Computed values

PBEsol run on Hf8Ru3Pd (P4/mmm) finished: density of states within about 0.4 eV of the Fermi level = 0.899 states/eV per atom, shear modulus (Hill average) = 73.58 GPa, Young's modulus (Hill average) = 191.1 GPa, elastic constant C11 = 279.7 GPa, elastic constant C13 = 117.2 GPa, elastic constant C33 = 207.7 GPa
r2SCAN run on PtNi (R-3m), spins alternating (10-11) planes finished: density of states within about 0.4 eV of the Fermi level = 1.107 states/eV per atom, largest spin moment on one atom = 0.841 μB [observed: Ni0.5Pt0.5 (alloy, Fm-3m): ordered moment = 0.28 μB (for Ni, magnetic diffuse neutron scattering)]
r2SCAN run on AgAuAl (Cmcm) finished: density of states within about 0.4 eV of the Fermi level = 0.231 states/eV per atom, energy relative to the Fmm2 order = -17.04 meV/atom
SG4 run on Ge5C (Fmmm) finished: density of states within about 0.4 eV of the Fermi level = 0.173 states/eV per atom
mBEEF run on ScTiTa2O8 (P2) finished: density of states within about 0.4 eV of the Fermi level = 0.231 states/eV per atom, spin polarisation near the Fermi level = 99.18 %, largest spin moment on one atom = 0.857 μB
BLYP run on CrTi2NbN4 (Cm), spins up-up-down finished: density of states within about 0.4 eV of the Fermi level = 0.476 states/eV per atom, spin polarisation near the Fermi level = 3.20 %, largest spin moment on one atom = 2.157 μB
PBEsol run on Ta2TiGe3C6 (P3m1) finished: density of states within about 0.4 eV of the Fermi level = 0.301 states/eV per atom, shear modulus (Hill average) = 78.59 GPa, Young's modulus (Hill average) = 206.4 GPa, elastic constant C11 = 333.5 GPa, elastic constant C12 = 115.7 GPa, elastic constant C13 = 106.1 GPa
LDA run on La4FeCuCo2Ge8 (Cm), at 7.5 GPa finished: density of states within about 0.4 eV of the Fermi level = 0.559 states/eV per atom
PBEsol run on Y2Ag2MgGa2 (P1), P1 order finished: density of states within about 0.4 eV of the Fermi level = 0.591 states/eV per atom, energy relative to the C2/m order = 37.86 meV/atom
r2SCAN run on Nb7Ni6 (R-3m), -2% uniaxial strain along [1-100] finished: density of states within about 0.4 eV of the Fermi level = 0.964 states/eV per atom, energy relative to the unstrained cell = 4.883 meV/atom, uniaxial stress, positive in tension = -5.217 GPa
HISS run on ZrMn6Ge6 (P6/mmm), spins parallel finished: density of states within about 0.4 eV of the Fermi level = 0.323 states/eV per atom, largest spin moment on one atom = 2.925 μB [observed: ZrMn6Ge6 (P6/mmm): ordered moment = 2.15 μB (for Mn, 2 K, neutron powder diffraction)]
HSE06 run on MoC (P63/mmc), on the lattice of MoN finished: density of states within about 0.4 eV of the Fermi level = 0.264 states/eV per atom, shear modulus (Hill average) = 245.1 GPa, Young's modulus (Hill average) = 622.2 GPa, Poisson's ratio (Hill average) = 0.269, longitudinal speed of sound in a polycrystal = 9.225 km/s, transverse speed of sound in a polycrystal = 5.184 km/s [observed: unstrained MoC (hexagonal): Poisson's ratio = 0.204]